DFT results

When trigonal InPd9Sb2 (P-3m1) is calculated with LDA, the calculated energy gap is 0.00 eV.
We ran LDA on cubic PdTa3 (Pm-3n) and found that its average volume per atom is 16.5 Å3/atom.
We ran r²SCAN on cubic CuPd2Zn (Fm-3m) (lattice parameters set to MgPd2Cu values) and found that its lowest Γ-point phonon frequency excluding acoustic modes (imaginary reported as negative) is 136.6 1/cm.
We ran GGA-PBEsol on tetragonal Ga4CuPt (P4/mmm) (remark: without LO-TO splitting) and found that its highest phonon wavenumber at q = 0 (without LO–TO splitting) is 215 1/cm.
We ran PBEsol+SOC on rhombohedral ScErO2 (R-3m) and found that its mean density of states in a window of roughly ±0.2 eV centred on E_F is 1.361 states/eV per atom, its highest spin magnetic moment among all atomic sites is 2.516 Bohr magnetons and its max. abs. orbital moment on a single atom is 4.049 Bohr magnetons.
We ran GGA-PBEsol on trigonal Ba2SF2 (P-3m1) (lattice parameters set to Sr2SF2 values) and found that its static relative permittivity is 7.7.
We ran SevenNet-0 (machine-learned potential) on hexagonal Ag3SrSi2 (P6/mmm) and found that its G_H is 16.99 GPa, its modulus of elasticity (Hill average) is 47.48 GPa, its C11 is 92.49 GPa, its C12 is 55.41 GPa, its C13 is 70.01 GPa and its C33 is 145.1 GPa.
When orthorhombic AlGa2In2As5 (Imm2) (lattice parameters set to In2Ga2AlP5 values) is calculated with HISS, the calculated energy gap is 1.80 eV.
We ran PET-MAD-S 1.6 (machine-learned potential) on hexagonal RuMoGe (P-6m2) and found that its average volume per atom is 14.6 Å3/atom.
We ran BEEF-vdW on orthorhombic Al2GaBAs4 (Pmm2) and found that its CBM effective mass is 0.20 m₀.
We ran r²SCAN on monoclinic In2Ag2Se3Te (C2) and found that its CBM effective mass is 0.06 m₀.
When orthorhombic GaIn (Cmcm) (lattice parameters set to InAl values) is calculated with GGA-PBEsol, the mean density of states in a window of roughly ±0.2 eV centred on E_F is 0.396 states/eV per atom and the average Fermi velocity is 11.52 10⁵ m/s.
We ran RS-DDH on Hf2SnSSe5 (P3m1) and found that its calculated minimum vertical band gap is 1.743 eV.
We ran PET-OMat-S (machine-learned potential) on orthorhombic InNiAuPd (Pmmm) and found that its K_0 is 139 GPa.
We ran GFN1-xTB (tight binding) on trigonal Al4P2AsSb (P3m1) and found that its C44 is 16.60 GPa, its polycrystalline Poisson's ratio ν (Hill average) is 0.354, its hardness (Vickers, empirical estimate) is 3.407 GPa, its polycrystalline longitudinal sound velocity is 5.393 km s⁻¹, its transverse sound velocity v_t of the polycrystalline aggregate is 2.565 km s⁻¹ and its elastic-constant Debye temperature T_D is 305.7 K.
When tetragonal AlSc2CaO (P4/mmm) is calculated with SevenNet-0 (machine-learned potential), the C44 is 44.31 GPa, the polycrystalline Poisson's ratio ν (Hill average) is 0.280, the polycrystalline longitudinal sound velocity is 6.913 km s⁻¹, the transverse sound velocity v_t of the polycrystalline aggregate is 3.822 km s⁻¹ and the elastic-constant Debye temperature T_D is 478.3 K.
When cubic Rh6La2BC (Fm-3m) (lattice parameters set to Sm2Rh6BC values) is calculated with GGA-PBEsol (remark: without LO-TO splitting), the highest phonon wavenumber at q = 0 (without LO–TO splitting) is 625 1/cm.
When SnGe2S6 (C2/c) is calculated with MACE-MPA-0+D3(BJ) (machine-learned potential), the formation enthalpy is -0.40 eV per atom.
When rhombohedral CaMgO2 (R-3m) (-0.8% (0001) biaxial strain) is calculated with r²SCAN+D3(BJ), the lowest Γ-point phonon frequency excluding acoustic modes (imaginary reported as negative) is 222.7 1/cm, the average high-frequency dielectric constant is 3.383, the directionally averaged long-wavelength refractive index is 1.839 and the extraordinary minus ordinary refractive index is 0.005.
When WC-type ZrSe is calculated with GGA-PBEsol (remark: without LO-TO splitting), the highest phonon wavenumber at q = 0 (without LO–TO splitting) is 240 1/cm.
We ran GGA-PBEsol on TaTiSi (I4/mmm) and found that its (ρλ)_ab is 10.23 10⁻¹⁶ Ω m², its bulk resistivity × MFP, c direction is 22.10 10⁻¹⁶ Ω m², its polycrystalline Poisson's ratio ν (Hill average) is 0.292, its polycrystalline longitudinal sound velocity is 5.745 km s⁻¹, its transverse sound velocity v_t of the polycrystalline aggregate is 3.114 km s⁻¹ and its elastic-constant Debye temperature T_D is 416.8 K.
We ran HSE on tetragonal YLa2MgN (P4/mmm) (lattice parameters set to MgLa2InN values) (remark: without LO-TO splitting) and found that its highest phonon wavenumber at q = 0 (without LO–TO splitting) is 366 1/cm.
When triclinic SrBaC4 (P-1) is calculated with r²SCAN, the average volume per atom is 21.3 Å3/atom.
We ran GGA-PBEsol on tetragonal Na2K2STe (P4mm) and found that its static relative permittivity is 10.5.
When NiGaO3 (P63/mmc) (+0.5% biaxial strain in the (11-20) plane) is calculated with HSE, the highest spin magnetic moment among all atomic sites is 1.000 Bohr magnetons, the elastic strain energy is -48.68 meV/atom and the ⟨σ_∥⟩ (tension positive) is -6.017 GPa.
We ran r²SCAN on tetragonal Mg2STe (I-42d) and found that its formation enthalpy is -1.33 eV per atom.
When Pt3Mg (Pm-3m) is calculated with GGA-PBEsol, the average volume per atom is 14.9 Å3/atom. Experiment gives Pt3Mg (P4/mmm) a volume of 14.00 Å³/atom (diffraction).
When tetragonal Al2ZnSe4 (P-42m) (uniaxial [110] strain of +0.75%) is calculated with EV93, the calculated minimum vertical band gap is 2.623 eV. In experiments on unstrained Al2ZnSe4 (I-4), the band gap is 3.68 eV (single crystal, 10 K, direct, from A exciton series limit, E||c, excitonic reflection spectra).
We ran DD-r²SCANH on trigonal AlGaIn2P4 (P3m1) (external pressure of 4 GPa) and found that its calculated energy gap is 1.86 eV. In experiments on Al0.25Ga0.25In0.5P (alloy, F-43m) at ambient pressure, the band gap is 2.25 eV (disordered alloy, at direct-indirect crossover composition).
We ran LDA on trigonal Ga2Ag2CaSr (P-3m1) and found that its mean density of states in a window of roughly ±0.2 eV centred on E_F is 0.675 states/eV per atom.
We ran PET-MAD-S 1.6 (machine-learned potential) on hexagonal InRh3CaGe (P-6m2) and found that its average volume per atom is 18.6 Å3/atom.
When tetragonal Rh3Hf2Y (P4/mmm) is calculated with PET-OMat-S (machine-learned potential), the formation enthalpy is -0.88 eV per atom.